We ran r²SCAN on PtAg5 in Cmmm and found that its near-Fermi-level density of states (DOS, window half-width ≈ 0.2 eV) is 0.250 states/eV per atom.
We ran PBEsol on LaLuCN2O2 in P3m1 (remark: doubtful) and found that its orientationally averaged effective hole mass (harmonic average) is 1.504 m₀.
We ran SevenNet-l3i5 (machine-learned potential) on hexagonal Zr4N2AsSb in P-6m2 (remark: doubtful: it relaxed to a cell whose proportions differ from the given one's by over 8%) and found that its C44 is 54.73 GPa, its Poisson's ratio (Voigt–Reuss–Hill average) is 0.366, its longitudinal sound velocity vl (polycrystalline) is 5.620 km/s, its polycrystalline transverse sound velocity is 2.586 km/s and its θD^el is 339.4 K.
We ran r²SCAN on hexagonal TiNb4AlC2 in P-6m2 and found that its cell volume per atom is 14.9 Å³/atom.
We ran PET-OMat-S (machine-learned potential) on BaPtWO6 in P312 and found that its bulk elastic modulus is 87 GPa.
When orthorhombic chromium monoboride ([001]–[010] shear strain: +2.25%) is calculated with PBEsol (remark: without LO-TO splitting), the highest optical phonon frequency at Γ is 841 1/cm.
When Pd5SnSe2 in I4/mmm (-1.5% biaxial strain in the (001) plane) is calculated with rev-vdW-DF2, the near-Fermi-level density of states (DOS, window half-width ≈ 0.2 eV) is 0.358 states/eV per atom.
When orthorhombic silicon carbide in Ama2 is calculated with AM05, the near-Fermi-level density of states (DOS, window half-width ≈ 0.4 eV) is 0.165 states/eV per atom.
We ran PBEsol+SOC on monoclinic Rh2Co3Ni in C2/m and found that its magnetic moment is 1.12 Bohr magnetons per atom.
We ran PBEsol on monoclinic InGa2AlSb2As2 in Cm (under uniaxial strain of -2% in the [001] direction) (remark: without LO-TO splitting) and found that its highest optical phonon frequency at Γ is 342 1/cm.
We ran HSE06 on RbZnP in P-6m2 and found that its calculated energy band gap is 1.42 eV.
We ran r²SCAN on polar orthorhombic zirconia ((010) plane strained biaxially by -1%) and found that its a-axis length is 5.234 Å, its b-axis length is 5.108 Å, its c is 5.046 Å, its density is 6.066 g/cm³, its mean nearest-neighbour (NN) spacing is 2.069 Å and its smallest first-neighbour distance of oxygen is 2.041 Å. Measurements on ZrO2 (Pca21) find a = 5.26, b = 5.068, c = 5.077 Å (diffraction, on the paper's own axes). Measurements on unstrained ZrO2 (baddeleyite, P21/c) find a density of 5.89 g/cm³.